DFT results

r2SCAN gives SnCu3Cs2F12 in R-3m an average electron effective mass of 3.90 m_0.

r2SCAN+rVV10 gives ordered Ba2Ge0.5Si0.5S4 in Pmc2_1 a ΔE_f of -1.8 eV per atom.

r2SCAN gives NiLaGeSi2 in I4mm an interband contribution to ε_2 at 3 eV of 19 and an interband contribution to ε_2 at 5 eV of 9.9.

r2SCAN predicts that Hf3RuIr2 in Cmmm has a calculated band gap with SOC of 0.00 eV.

r2SCAN+U gives MoZnF6 in P-31c an electron effective mass m_e* along the c direction of 4.3 m_0.

r2SCAN+rVV10 predicts that BiCsGeS4 in P2_1/c has an average volume per atom of 28 A^3/atom. As measured, it has a volume of 28.72 Å³/atom (153 K, diffraction).

r2SCAN predicts that iridium-193 Mössbauer spectra of Ir3Co4 in Immm has an average isomer shift relative to Ir metal of 0.63 mm/s.

r2SCAN + SOC gives Fe4ZrP2 in P4_2/mnm a magnetic anisotropy constant K of 1.11 MJ/m³, a magnetocrystalline anisotropy energy of 0.16 meV per magnetic atom, a μ₀H_K of 2.3 T, a dimensionless magnetic hardness (κ) of 0.97, a theoretical (BH)_max of 297 kJ/m³ and a spin magnetisation of 1.22 T.